Computed values

- B2 CoGa: hybrid DFT (HSE06) computed band gap 0.00 eV
- B1 PbS: r²SCANh computed band gap 1.07 eV [measured: band gap = 0.41 eV (direct)]
- SnAt2, sheet, two layers, turned 180°, At over Sn: LDA+SOC computed band gap 0.76 eV
- Ca4LaLuGe2N2 in P4/mmm, 2 + 2 superlattice: MVS computed band gap 0.00 eV
- cubic Ba$_{2}$FeRuO$_{6}$ in Fm$\bar{3}$m: DFT-PBEsol computed band gap 0.00 eV
- monoclinic Li$_{2}$GeSe$_{3}$ in Cc: DFT (r2SCAN) computed band gap 2.10 eV
- zircon-type ScPO$_{4}$ in I4$_{1}$/amd: DFT (r2SCAN) computed band gap 5.20 eV [measured: band gap = 7.2 eV]
- LaFeC2 in Cc: hybrid DFT (HSE06) computed band gap 0.00 eV